When Ta7Co6 [R-3m] is calculated with r2SCAN meta-GGA, the unit-cell edge length a is 4.936 Å, the lattice constant c is 26.04 Å, the D_calc is 14.69 g cm⁻³ and the nearest-neighbor distance averaged over all atoms is 2.540 Å.

When TaNb2MoS8 [Pmm2] (-0.5% uniaxial strain along [100]) is calculated with r2SCAN+D3(BJ), the unit-cell edge length a is 3.276 Å, the b is 12.20 Å, the lattice constant c is 5.719 Å, the D_calc is 5.225 g cm⁻³, the nearest-neighbor distance averaged over all atoms is 2.442 Å and the minimum first-shell distance around S is 2.424 Å.

We ran r2SCAN meta-GGA on Nb2TaMo6 [C2/m] (ε_[100] = -1.5%, uniaxial) and found that its unit-cell edge length a is 12.97 Å, its b is 4.530 Å, its lattice constant c is 5.337 Å, its D_calc is 10.68 g cm⁻³, its nearest-neighbor distance averaged over all atoms is 2.712 Å and its minimum first-shell distance around Mo is 2.705 Å.

When BeCu2SiTeSe3 [P1] (ordered, space group P1, 67% unlike pairs) is calculated with DFT (PBEsol), the unit-cell edge length a is 5.517 Å, the b is 5.555 Å, the lattice constant c is 6.607 Å, the D_calc is 5.336 g cm⁻³ and the nearest-neighbor distance averaged over all atoms is 2.306 Å.

When Ir3Te4 [R-3m] is calculated with r2SCAN meta-GGA, the unit-cell edge length a is 3.984 Å, the lattice constant c is 36.48 Å, the D_calc is 10.80 g cm⁻³, the nearest-neighbor distance averaged over all atoms is 2.635 Å, the minimum first-shell distance around Te is 2.666 Å and the longest Te bond length in the first coordination shell is 2.689 Å.

When Hf3TiCr2Si4 [Amm2] (ε_[100] = +1%, uniaxial) is calculated with r2SCAN meta-GGA, the unit-cell edge length a is 3.791 Å, the b is 9.137 Å, the lattice constant c is 8.963 Å, the D_calc is 8.554 g cm⁻³, the nearest-neighbor distance averaged over all atoms is 2.482 Å and the minimum first-shell distance around Ti is 2.531 Å.

In the lab, Bi4Se3 (R-3m) shows a = 4.27, c = 39.97 Å (laitakarite type). When laitakarite (Bi4Se3) is calculated with r2SCAN meta-GGA, the unit-cell edge length a is 4.281 Å, the lattice constant c is 41.94 Å, the D_calc is 8.026 g cm⁻³ and the nearest-neighbor distance averaged over all atoms is 2.956 Å.

When NaP3O8 [C2/m] is calculated with HSE06 hybrid DFT, the unit-cell edge length a is 7.575 Å, the b is 4.838 Å, the lattice constant c is 7.495 Å, the D_calc is 2.949 g cm⁻³, the nearest-neighbor distance averaged over all atoms is 1.600 Å and the conventional unit cell angle β is 90.51 degrees.

We ran r2SCAN meta-GGA on W2Mo2CrN5 [P3m1] (ε_[0001] = -0.75%, uniaxial) and found that its unit-cell edge length a is 2.848 Å, its lattice constant c is 13.93 Å, its D_calc is 11.57 g cm⁻³, its nearest-neighbor distance averaged over all atoms is 2.134 Å, its minimum first-shell distance around N is 2.063 Å and its longest N bond length in the first coordination shell is 2.219 Å.

We ran r2SCAN meta-GGA on Sn5Si4C [Imm2] and found that its unit-cell edge length a is 3.997 Å, its b is 4.048 Å, its lattice constant c is 29.97 Å, its D_calc is 4.916 g cm⁻³ and its nearest-neighbor distance averaged over all atoms is 2.469 Å.

When FeNi5 [P4/mmm] is calculated with DFT (PBEsol), the unit-cell edge length a is 2.457 Å, the lattice constant c is 10.45 Å, the D_calc is 9.195 g cm⁻³, the nearest-neighbor distance averaged over all atoms is 2.449 Å, the minimum first-shell distance around Ni is 2.441 Å and the longest Ni bond length in the first coordination shell is 2.472 Å.

When Cu2InAlS2Se2 [P1] (P = 6 GPa) is calculated with HSE06 hybrid DFT, the unit-cell edge length a is 5.431 Å, the b is 5.433 Å, the lattice constant c is 6.623 Å, the D_calc is 5.106 g cm⁻³, the nearest-neighbor distance averaged over all atoms is 2.289 Å and the minimum first-shell distance around Al is 2.226 Å.

We ran r2SCAN+rVV10 on GeBi2Sb2Te7 [P-3m1] and found that its unit-cell edge length a is 4.313 Å, its lattice constant c is 24.25 Å, its D_calc is 6.918 g cm⁻³ and its nearest-neighbor distance averaged over all atoms is 3.035 Å.

Measurements on unstrained B (alpha-rhombohedral, R-3m) find a = 4.909, c = 12.57 Å (single crystal, 90 K, hexagonal setting, single-crystal X-ray diffraction). Measurements on unstrained B (α-rhombohedral, R-3m) find a density of 2.46 g/cm³ (293 K). When α-rhombohedral B (+0.8% equibiaxial strain in (11-20)) is calculated with HSE06 hybrid DFT, the unit-cell edge length a is 4.904 Å, the lattice constant c is 12.60 Å, the D_calc is 2.476 g cm⁻³, the nearest-neighbor distance averaged over all atoms is 1.723 Å, the minimum first-shell distance around B is 1.676 Å and the longest B bond length in the first coordination shell is 2.019 Å.

When VNi2Al [P4/mmm] (+1% equibiaxial strain in (001)) is calculated with r2SCAN meta-GGA, the unit-cell edge length a is 2.676 Å, the lattice constant c is 6.571 Å, the D_calc is 6.891 g cm⁻³, the nearest-neighbor distance averaged over all atoms is 2.481 Å, the minimum first-shell distance around Al is 2.456 Å and the longest Al bond length in the first coordination shell is 2.676 Å.

We ran DFT (PBEsol) on Cs2LiRuC6N6 [Fm-3m] and found that its unit-cell edge length a is 10.67 Å, its D_calc is 2.900 g cm⁻³ and its nearest-neighbor distance averaged over all atoms is 1.618 Å.

When RhCu7 [P-6m2] (P = 10 GPa) is calculated with r2SCAN meta-GGA, the unit-cell edge length a is 3.990 Å, the lattice constant c is 7.131 Å, the D_calc is 9.253 g cm⁻³ and the nearest-neighbor distance averaged over all atoms is 2.313 Å.

We ran r2SCAN meta-GGA on Sc4ZrS [C2/c] (P = 2 GPa) and found that its unit-cell edge length a is 15.10 Å, its b is 5.875 Å, its lattice constant c is 6.305 Å, its D_calc is 3.735 g cm⁻³, its nearest-neighbor distance averaged over all atoms is 2.600 Å and its minimum first-shell distance around S is 2.461 Å.

When Sn3GeTe4 [P2/c] (ε_[001] = -3%, uniaxial) is calculated with r2SCAN meta-GGA, the unit-cell edge length a is 7.810 Å, the b is 9.019 Å, the lattice constant c is 7.452 Å, the D_calc is 6.310 g cm⁻³, the nearest-neighbor distance averaged over all atoms is 2.993 Å and the minimum first-shell distance around Sn is 3.056 Å.

We ran r2SCAN meta-GGA on SrPd2In [Pmma] and found that its unit-cell edge length a is 5.659 Å, its b is 4.468 Å, its lattice constant c is 7.220 Å, its D_calc is 7.554 g cm⁻³, its nearest-neighbor distance averaged over all atoms is 2.802 Å and its minimum first-shell distance around Pd is 2.682 Å.

When Pt4Co4Ga [I4/mmm] is calculated with DFT (PBEsol), the unit-cell edge length a is 7.928 Å, the lattice constant c is 3.722 Å, the D_calc is 15.41 g cm⁻³ and the nearest-neighbor distance averaged over all atoms is 2.537 Å.

When MnAuZn6 [P4/mmm] (spins alternating (001) planes) is calculated with DFT (PBEsol), the unit-cell edge length a is 3.878 Å, the lattice constant c is 7.412 Å, the D_calc is 9.594 g cm⁻³ and the nearest-neighbor distance averaged over all atoms is 2.656 Å.

When Zn2InSb2 [I4/mmm] is calculated with r2SCAN meta-GGA, the unit-cell edge length a is 4.041 Å, the lattice constant c is 15.51 Å, the D_calc is 6.412 g cm⁻³, the nearest-neighbor distance averaged over all atoms is 2.883 Å, the minimum first-shell distance around Sb is 2.725 Å and the longest Sb bond length in the first coordination shell is 2.725 Å.

We ran r2SCAN meta-GGA on HfPd8 [I4/mmm] (ε_[001] = +2%, uniaxial) and found that its unit-cell edge length a is 8.294 Å, its lattice constant c is 4.026 Å, its D_calc is 12.35 g cm⁻³, its nearest-neighbor distance averaged over all atoms is 2.752 Å, its minimum first-shell distance around Pd is 2.748 Å and its longest Pd bond length in the first coordination shell is 2.823 Å.

When Mg5Pd4Ni [P4/mmm] is calculated with r2SCAN meta-GGA, the unit-cell edge length a is 3.037 Å, the lattice constant c is 16.54 Å, the D_calc is 6.596 g cm⁻³ and the nearest-neighbor distance averaged over all atoms is 2.701 Å.

When ZrTiGeSi3 [C2] (ε_[001] = +1.2%, uniaxial) is calculated with r2SCAN meta-GGA, the unit-cell edge length a is 5.010 Å, the b is 8.573 Å, the lattice constant c is 5.124 Å, the D_calc is 5.155 g cm⁻³, the nearest-neighbor distance averaged over all atoms is 2.629 Å and the minimum first-shell distance around Ge is 2.608 Å.

When Mg5Sc3 [Cmmm] is calculated with DFT (PBEsol), the unit-cell edge length a is 7.291 Å, the b is 9.967 Å, the lattice constant c is 4.951 Å, the D_calc is 2.366 g cm⁻³ and the nearest-neighbor distance averaged over all atoms is 3.068 Å.

We ran r2SCAN meta-GGA on Pb2CdSnTe4 [Cccm] (ε_[100] = -1.6%, uniaxial) and found that its unit-cell edge length a is 8.873 Å, its b is 12.78 Å, its lattice constant c is 9.103 Å, its D_calc is 7.441 g cm⁻³, its nearest-neighbor distance averaged over all atoms is 3.137 Å and its minimum first-shell distance around Sn is 3.153 Å.

We ran r2SCAN meta-GGA on Sn6S5 [C2/m] (-0.8% uniaxial strain along [001]) and found that its unit-cell edge length a is 7.096 Å, its b is 12.88 Å, its lattice constant c is 6.534 Å, its D_calc is 5.249 g cm⁻³, its nearest-neighbor distance averaged over all atoms is 2.660 Å and its minimum first-shell distance around S is 2.631 Å.

When Ti3Mo2C2N3 [R3m] (at 8 GPa) is calculated with r2SCAN meta-GGA, the unit-cell edge length a is 2.996 Å, the lattice constant c is 37.49 Å, the D_calc is 6.865 g cm⁻³, the nearest-neighbor distance averaged over all atoms is 2.106 Å, the minimum first-shell distance around Mo is 2.114 Å and the longest Mo bond length in the first coordination shell is 2.235 Å.

We ran r2SCAN+rVV10 on PtMoS4 [C2/m] and found that its unit-cell edge length a is 12.28 Å, its b is 3.402 Å, its lattice constant c is 6.192 Å, its D_calc is 6.161 g cm⁻³, its nearest-neighbor distance averaged over all atoms is 2.407 Å and its conventional unit cell angle β is 119.1 degrees.

When GaAlP2 [C2/m] is calculated with r2SCAN meta-GGA, the unit-cell edge length a is 13.08 Å, the b is 3.850 Å, the lattice constant c is 6.666 Å, the D_calc is 3.186 g cm⁻³, the nearest-neighbor distance averaged over all atoms is 2.296 Å and the conventional unit cell angle β is 99.79 degrees.